ordered SnS1.5Se0.5, 2D form by HSE06@PBE -> theoretical band gap 1.9 eV
ordered Sc0.375In0.25Al0.375N (space group C2/m, #12), ordered C2/m structure with 67% unlike-atom pairs by HSEsol -> theoretical band gap 2.4 eV
C5SnN8 (space group I-4), at 3 GPa by PBE0@PBE -> theoretical band gap 2.9 eV
Ge3LaRh (space group I4mm, #107), under biaxial strain of -1% in the (001) plane by MS2 -> theoretical band gap 0.0 eV; vs experiment: unstrained Ge3LaRh (I4mm): band gap = 0 eV (a metal, no gap)
LiPSe2 (space group C2/m, #12) by DFT (PBE) (remark: doubtful: the gap is so narrow that the bands may be crossed or inverted) -> theoretical band gap 0.1 eV
ordered HgS0.5Se0.5 (space group P-4m2, #115), under biaxial strain of -0.5% in the (001) plane by PBEsol+D3 -> theoretical band gap 0.0 eV
ordered Sc0.25Al0.75N (space group Cm, #8), lattice fixed to that of GaAl3N4 by HSE03 -> theoretical band gap 5.2 eV
B2GaN2P (space group Cm, #8), under 10 GPa pressure by HSE06@PBE -> theoretical band gap 1.8 eV